Relaxed structures from a DFT study of 3C-SiC (F-43m) with Ti on 3.12% of the Si sites (1.5×10²¹ cm⁻³); periodic array of neutral dopants, at the undoped r2SCAN lattice

They can include metastable forms, forms that only their symmetry keeps from distorting, and reference structures, such as a clean host or a free molecule. Many lattices were held, and may come from another functional.

A doped cell (32 C, 31 Si and 1 Ti atoms), relaxed in r2SCAN on the undoped crystal's lattice:
64
Lattice="8.7134 0 0 0 8.7134 0 0 0 8.7134" pbc="T T T"
Si 2.19 2.193 -0.001
Si 6.519 6.522 0
C 5.442 1.091 1.089
C 3.275 3.278 1.088
C 7.621 3.271 1.088
C 1.088 5.445 1.088
C 5.435 5.438 1.088
C 3.267 7.624 1.089
C 1.152 1.155 1.152
C 7.557 7.56 1.152
Si 2.19 0.003 2.19
Si 6.519 0 2.19
Si -0.001 2.194 2.19
Si 4.354 2.182 2.178
Si 2.178 4.357 2.179
Si 6.531 4.358 2.178
Si 4.355 6.534 2.179
Si 8.71 6.522 2.19
C 3.275 1.091 3.275
C 7.621 1.092 3.267
C 1.088 3.278 3.275
C 5.443 3.269 3.266
C 3.266 5.446 3.266
C 7.621 5.438 3.275
C 1.088 7.624 3.267
C 5.434 7.625 3.275
Si 4.355 0.001 4.355
Si 8.711 0.001 4.355
Si 2.178 2.182 4.354
Si 6.531 2.182 4.355
Si 4.355 4.358 4.355
Si 8.711 4.358 4.355
Si 2.178 6.534 4.355
Si 6.531 6.534 4.354
C 1.088 1.092 5.442
C 5.434 1.091 5.435
C 3.266 3.269 5.443
C 7.621 3.278 5.435
C 1.088 5.438 5.435
C 5.443 5.446 5.443
C 3.275 7.625 5.435
C 7.621 7.624 5.442
Si 2.19 0 6.519
Si 6.519 0.002 6.519
Si 4.355 2.182 6.531
Si 8.71 2.194 6.519
Si 2.178 4.358 6.531
Si 6.531 4.357 6.531
Si 4.354 6.534 6.531
Si 8.712 6.522 6.519
C 3.267 1.092 7.621
C 7.557 1.156 7.557
C 1.088 3.271 7.621
C 5.435 3.278 7.622
C 3.275 5.438 7.622
C 7.621 5.445 7.621
C 1.152 7.561 7.558
C 5.442 7.624 7.621
Si 4.355 0.001 8.711
Ti 8.711 0.002 8.711
Si 6.519 2.194 8.71
Si 4.355 4.358 8.712
Si 8.711 4.358 8.711
Si 2.19 6.522 8.711
